{"compound": "Eu5Nb4O16(AsO4)", "space_group": "#15", "method": "DFT-r2SCAN", "cell volume per atom [Å^3/atom]": 13}
{"compound": "Ca8Ge", "space_group": "#225", "method": "DFT-r2SCAN", "cell volume per atom [Å^3/atom]": 41}
{"compound": "Na3BO3", "space_group": "#2", "method": "DFT-r2SCAN", "cell volume per atom [Å^3/atom]": 12, "lab value": "Na3BO3 (P21/c): volume = 12.18 Å³/atom (diffraction)"}
{"compound": "RbPt4Sb2", "space_group": "#65", "method": "DFT-r2SCAN", "cell volume per atom [Å^3/atom]": 24}
{"compound": "As", "space_group": "Cmmm", "method": "DFT-PBE", "cell volume per atom [Å^3/atom]": 21, "lab value": "As (R-3m): volume = 21.30 Å³/atom (4 K, diffraction)"}
{"compound": "KIO4", "space_group": "I41/a", "method": "DFT-r2SCAN", "cell volume per atom [Å^3/atom]": 17, "lab value": "volume = 17.49 Å³/atom (diffraction)"}
{"compound": "VCoB4", "space_group": "#191", "method": "DFT-r2SCAN", "cell volume per atom [Å^3/atom]": 7}
{"compound": "SrOsPtB2", "space_group": "#43", "method": "DFT-PBE", "cell volume per atom [Å^3/atom]": 16}
{"compound": "CaCdSi2O4(OH)4", "space_group": "P1", "method": "DFT-PBEsol", "cell volume per atom [Å^3/atom]": 10}
{"compound": "KScSe2", "space_group": "#166", "method": "DFT-PBE", "cell volume per atom [Å^3/atom]": 27}
{"compound": "LiNbOsSn", "space_group": "F-43m", "method": "DFT-r2SCAN", "cell volume per atom [Å^3/atom]": 16}
{"compound": "Cs4Cu2Cd5Se8", "space_group": "#111", "method": "r2SCAN+rVV10", "cell volume per atom [Å^3/atom]": 29}
{"compound": "LaOsIrSi", "space_group": "Cmcm", "method": "DFT-r2SCAN", "cell volume per atom [Å^3/atom]": 19}
{"compound": "PdCl2", "space_group": "#164", "method": "r2SCAN+rVV10", "cell volume per atom [Å^3/atom]": 22, "lab value": "PdCl2 (Pnnm): volume = 23.33 Å³/atom (diffraction)"}
{"compound": "CaLuMn4Si4", "space_group": "P4/mmm", "method": "DFT-r2SCAN", "cell volume per atom [Å^3/atom]": 17}
{"compound": "Li2AuCl3", "space_group": "#166", "method": "r2SCAN+rVV10", "cell volume per atom [Å^3/atom]": 19}
{"compound": "KBe2H5", "space_group": "#5", "system": "spin-restricted", "method": "DFT-r2SCAN", "cell volume per atom [Å^3/atom]": 11}
{"compound": "LaAg3Fe4O12", "space_group": "#204", "method": "DFT-r2SCAN", "cell volume per atom [Å^3/atom]": 11}
{"compound": "quadruple perovskite CeCu3Cr4O12", "method": "DFT-HSE06", "cell volume per atom [Å^3/atom]": 10}
{"compound": "LiZnGaF6", "space_group": "#163", "method": "r2SCAN+U", "cell volume per atom [Å^3/atom]": 10}
{"compound": "C3N4", "space_group": "I-42m", "method": "DFT-PBE", "cell volume per atom [Å^3/atom]": 6}
{"compound": "MoCoOs2", "space_group": "#63", "method": "DFT-r2SCAN", "cell volume per atom [Å^3/atom]": 13}
{"compound": "KSc(CO3)2", "space_group": "#174", "method": "r2SCANh", "cell volume per atom [Å^3/atom]": 13}
{"compound": "orthorhombic Ca2Ge", "method": "DFT-r2SCAN", "cell volume per atom [Å^3/atom]": 28, "lab value": "Ca2Ge (P63mc): volume = 31.39 Å³/atom (diffraction)"}
{"compound": "Na4Cu2Hg5S8", "space_group": "#12", "method": "DFT-r2SCAN", "cell volume per atom [Å^3/atom]": 23}
{"compound": "LiBa2AsTe", "space_group": "P63/mmc", "method": "r2SCAN+rVV10", "cell volume per atom [Å^3/atom]": 33}
{"compound": "fluorite-type BiO2", "method": "DFT-r2SCAN", "cell volume per atom [Å^3/atom]": 13, "lab value": "BiO2 (P21/m): volume = 23.80 Å³/atom (298 K, diffraction)"}
{"compound": "Cs2GeBr6", "space_group": "Fm-3m", "method": "DFT-HSE06", "cell volume per atom [Å^3/atom]": 37}
{"compound": "Mo2CdAs2", "space_group": "#148", "method": "r2SCAN+rVV10", "cell volume per atom [Å^3/atom]": 20}
{"compound": "K4Zr3Sn2S10", "space_group": "C2", "method": "r2SCAN+rVV10", "cell volume per atom [Å^3/atom]": 25}
{"compound": "NaYSF2", "space_group": "#99", "method": "DFT-r2SCAN", "cell volume per atom [Å^3/atom]": 18}
{"compound": "H4P3O2Cl7", "space_group": "P1", "method": "r2SCAN+D4", "cell volume per atom [Å^3/atom]": 22}